First-principles data

| Crystal | Space group | System | Theory | Result | experiment |
|---|---|---|---|---|---|
| Pb4GaTaO8 | Cmmm, No. 65 | at 4 GPa | r2SCAN | unit-cell edge length a 5.522 Å; b-axis lattice constant 12.85 Å; length of lattice vector c 5.517 Å; density 10.24 g cm⁻³; ⟨dNN⟩ 2.114 Å; shortest Pb–X distance (X in the first shell) 2.389 Å | - |
| TiPdGe | Pnma, No. 62 | +0.5% uniaxial strain along [001] | r2SCAN | unit-cell edge length a 6.395 Å; b-axis lattice constant 3.837 Å; length of lattice vector c 7.592 Å; density 8.091 g cm⁻³; ⟨dNN⟩ 2.527 Å; shortest Ti–X distance (X in the first shell) 2.655 Å | TiPdGe (Pnma): a = 6.371, b = 3.857, c = 7.537 Å (X-ray diffraction, on the paper's own axes) |
| Nb3GeO6 | P6_322, No. 182 | +1.6% biaxial strain in the (0001) plane | r2SCAN | unit-cell edge length a 5.167 Å; length of lattice vector c 11.71 Å; density 5.490 g cm⁻³; ⟨dNN⟩ 2.135 Å; shortest O–X distance (X in the first shell) 2.106 Å; maximum first-shell O–neighbour separation r_max 2.467 Å | - |
| TaN | P-62m, No. 189 | - | r2SCAN | unit-cell edge length a 5.210 Å; length of lattice vector c 2.913 Å; density 14.18 g cm⁻³; ⟨dNN⟩ 2.085 Å; shortest Ta–X distance (X in the first shell) 2.043 Å; maximum first-shell Ta–neighbour separation r_max 2.168 Å | a = 5.185, c = 2.908 Å (ε, hexagonal, powder, Debye-Scherrer X-ray diffraction), density 14.1 g/cm³ (hexagonal, directly measured, not X-ray density) |
| SrPbMo2O8 | I-4, No. 82 | +1.6% uniaxial strain along [001] | HSE06 | unit-cell edge length a 5.426 Å; length of lattice vector c 12.30 Å; density 5.638 g cm⁻³; ⟨dNN⟩ 1.910 Å; shortest Pb–X distance (X in the first shell) 2.647 Å; maximum first-shell Pb–neighbour separation r_max 2.652 Å | - |
| MgZnSSe | R3m, No. 160 | -2% biaxial strain in the (10-10) plane | PBEsol | unit-cell edge length a 4.035 Å; length of lattice vector c 19.15 Å; density 3.779 g cm⁻³; ⟨dNN⟩ 2.367 Å; shortest S–X distance (X in the first shell) 2.307 Å; maximum first-shell S–neighbour separation r_max 2.425 Å | - |
| EuCoGe3 | I4mm, No. 107 | - | PBEsol | unit-cell edge length a 4.242 Å; length of lattice vector c 9.765 Å; density 8.105 g cm⁻³; ⟨dNN⟩ 2.435 Å | a = 4.345, c = 9.953 Å (BaNiSn3 type) |
| Cs4Ca2Cl4IBr3 | Amm2, No. 38 | -1% uniaxial strain along [010] | HSE06 | unit-cell edge length a 7.747 Å; b-axis lattice constant 7.643 Å; length of lattice vector c 18.59 Å; density 3.379 g cm⁻³; ⟨dNN⟩ 3.078 Å; shortest Cl–X distance (X in the first shell) 2.717 Å | - |
| Ti2Nb2MoNi | P4mm, No. 99 | +1.5% biaxial strain in the (110) plane | r2SCAN | unit-cell edge length a 3.139 Å; length of lattice vector c 9.723 Å; density 7.563 g cm⁻³; ⟨dNN⟩ 2.666 Å; shortest Nb–X distance (X in the first shell) 2.666 Å; maximum first-shell Nb–neighbour separation r_max 3.415 Å | - |
| Pb6STe5 | C2/m | +2% biaxial strain in the (010) plane | r2SCAN | unit-cell edge length a 24.12 Å; b-axis lattice constant 4.496 Å; length of lattice vector c 8.046 Å; density 7.724 g cm⁻³; ⟨dNN⟩ 3.190 Å; shortest S–X distance (X in the first shell) 3.071 Å | - |
| SnGe3Se2Te2 | R3m, No. 160 | - | r2SCAN+rVV10 | unit-cell edge length a 4.121 Å; length of lattice vector c 42.69 Å; density 5.948 g cm⁻³; ⟨dNN⟩ 2.778 Å; shortest Ge–X distance (X in the first shell) 2.689 Å; maximum first-shell Ge–neighbour separation r_max 3.197 Å | - |
| Fe3GaN | Cmcm, No. 63 | +0.5% biaxial strain in the (001) plane | r2SCAN | unit-cell edge length a 2.828 Å; b-axis lattice constant 10.09 Å; length of lattice vector c 7.666 Å; density 7.632 g cm⁻³; ⟨dNN⟩ 2.045 Å; shortest Ga–X distance (X in the first shell) 2.473 Å | - |